DFT results

compound & space group & experiment & method & volume [Å³/atom] \\
\hline
Cd$_4$I$_3$P$_2$ & Pbca, No. 61 & volume = 28.83 Å³/atom (diffraction) & PBE & 30 \\
BiITe & P3m1, No. 156 & - & BEEF-vdW & 43 \\
Nb$_5$Si$_3$ & I4/mcm, No. 140 & volume = 16.03 Å³/atom (diffraction) & PET-OMat (a learned potential that was trained on PBE), at its own relaxed structure and not DFT's & 16 \\
antifluorite Mg2Ge & Fm-3m & - & LDA & 21 \\